Simulation summary

| Crystal | Symmetry | System | Theory | Remark | Result | experiment |
|---|---|---|---|---|---|---|
| monoclinic C3 Ge4 Si6 Sn1 | Cm | - | r2SCAN | - | DOS near EF (about ±0.4 eV) 0.161 states/eV per atom | - |
| Li2MgI4 | Cmmm | - | optB88-vdW | - | calculated electronic band gap 3.3 eV | - |
| monoclinic As3 Ca1 W1 | C2/m | - | r2SCAN | - | D_calc 5.883 g/cm³; mean nearest-neighbour (NN) spacing 2.564 angstrom; lattice parameter along the a axis 16.16 angstrom; lattice parameter b 4.375 angstrom; length of lattice vector c 7.436 angstrom; β angle of the conventional unit cell 105.5 deg | - |
| rhombohedral O1 Rb2 | R3̄m | - | PBEsol | - | lattice parameter along the a axis 4.171 angstrom; length of lattice vector c 37.72 angstrom; D_calc 3.278 g/cm³; mean nearest-neighbour (NN) spacing 2.727 angstrom | O1 Rb2 (cubic, Fm-3m): density 4 g/cm³ (298 K) |
| triclinic Al1 Ga3 S2 Se1 Te1 | P1 | P1 atomic arrangement with 50% mixed pairs | HSE06+D3 | - | relative energy E_rel (reference: Cm ordering) 12.58 meV/atom | - |
| ScTi3P2 | I4mm | - | r2SCAN | - | D_calc 4.440 g/cm³; mean nearest-neighbour (NN) spacing 2.610 angstrom; lattice parameter along the a axis 3.650 angstrom; length of lattice vector c 14.06 angstrom; average Sc-site bond length (5 nearest neighbors) 2.656 angstrom | - |
| TiV2W | Immm | - | PBEsol | without LO-TO splitting | highest Γ-point phonon frequency 289 cm⁻¹ | - |
| Cd2ScPd3 | P4/mmm | - | BEEF-vdW | - | calculated electronic band gap 0.0 eV | - |
| tetragonal As3 K1 Mg4 | P4/mmm | - | PBEsol | - | E_f -0.6 eV atom⁻¹ | - |
| hexagonal Hf3 In3 Ir1 Pd1 | P6̄ | +2% equibiaxial strain in (112̄0), other strain components zero | BEEF-vdW | - | DOS near EF (about ±0.2 eV) 0.423 states/eV per atom | - |
| tetragonal As1 B4 P3 | I4̄2m | - | GFN1-xTB (tight binding) | without LO-TO splitting | highest Γ-point phonon frequency 763 cm⁻¹ | - |
| tetragonal Ca4 Ge1 Se4 Te1 | I4/m | - | N12 | - | E_f -1.4 eV atom⁻¹ | - |
| orthorhombic Mo1 Pt1 Rh2 | Pmm2 | +1.5% [010] uniaxial strain | r2SCAN | - | DOS near EF (about ±0.2 eV) 1.040 states/eV per atom; average electron speed at the Fermi level 3.677 10⁵ m/s; energy relative to the unstrained structure 3.754 meV/atom; σ_uniaxial (tensile > 0) 5.454 GPa | - |
| tetragonal Ge2 Ti2 W1 | P4/mbm | - | PBEsol | - | lowest q = 0 optical phonon frequency ν_opt (minus sign if imaginary) 87.63 cm⁻¹ | - |
| rhombohedral Hg1 Mn1 Zn3 Zr1 | R3m | +2.4% [0001] uniaxial strain, lateral dimensions fixed | HSE12s | - | calculated electronic band gap 0.0 eV | - |
| orthorhombic Mg1 Pb2 S1 Se2 | Cmc2₁ | with the lattice vectors of MgCd₂SSe₂ | HSE06 | - | calculated electronic band gap 0.3 eV | - |
| trigonal Li1 Na1 S4 V2 | P3̄m1 | with the lattice vectors of NaLiTa₂S₄ | r2SCAN+D3(BJ) | - | calculated electronic band gap 0.3 eV | - |
| tetragonal Al4 Co1 Ir2 Ni1 | P4/mmm | - | PBEsol | - | reflectance at 589 nm 46.42 %; 589 nm refractive index 2.689; optical extinction coefficient at a wavelength of 589 nm 2.543; 193 nm refractive index 2.436; optical extinction coefficient at a wavelength of 193 nm 1.953 | - |
| orthorhombic Cd1 Mn3 O4 | Pmmm | with the lattice vectors of Mg₃CdO₄ | PBEsol | - | net spin moment 1.8 μ_B/atom | - |
| tetragonal Ta1 Ti2 W5 | P4₂/mmc | - | N12 | - | DOS near EF (about ±0.4 eV) 1.056 states/eV per atom | - |
| hexagonal Cu5 Pd1 | P6̄2m | - | PBEsol | - | B0 173 GPa | - |
| half-Heusler TiCoSb | - | - | PBEsol | without LO-TO splitting | highest Γ-point phonon frequency 264 cm⁻¹ | highest zone-centre phonon 264 cm⁻¹ (half-Heusler, 300 K, Raman spectroscopy) |
| tetragonal Au1 Co1 Ga2 La1 | P4/nmm | - | MACE-MPA-0 (machine-learned potential) | - | E_f -0.5 eV atom⁻¹ | - |
| triclinic C₈H₅ClN₂O₆ | P1̄ | - | HSE06+D3(BJ) | - | calculated direct gap Eg,dir 3.785 eV | - |
| trigonal As1 Ga1 In5 Sb5 | P3m1 | (0001) plane strained biaxially by -0.75% | PET-OMAD-S+D3(BJ) (machine-learned potential) | - | energy relative to the unstrained structure 1.012 meV/atom; average of the two in-plane principal stresses (tension taken as positive) -0.697 GPa | - |
| cubic C1 S2 | Pa3̄ | (001) plane strained biaxially by +0.8% | SCAN | - | calculated electronic band gap 3.7 eV | - |
| trigonal C2 Ge2 Ti1 W3 | P3m1 | - | LDA | - | E_f -0.2 eV atom⁻¹ | - |
| NaMoGa2F6 | Fm-3m | - | HSE06 | - | calculated electronic band gap 2.4 eV | - |
| tetragonal Ag1 Al1 S2 | P4̄m2 | - | PBEsol | - | relative energy E_rel (reference: I4̄2d ordering) 33.62 meV/atom | - |
| tetragonal Hf1 O6 Sr2 Ti1 | P4/mmm | pressure: 7.5 GPa | PBEsol | - | median optical transition energy 7.353 eV | - |
| triclinic Hf4 Se3 Te1 | P1 | - | PET-MAD-S 1.6 (machine-learned potential) | - | polycrystalline transverse sound velocity 2.260 km/s; θD from the mean sound velocity 274.9 K | - |
| La2Rh4FeAs3 | P-4m2 | - | r2SCAN | - | E_f -0.9 eV atom⁻¹ | - |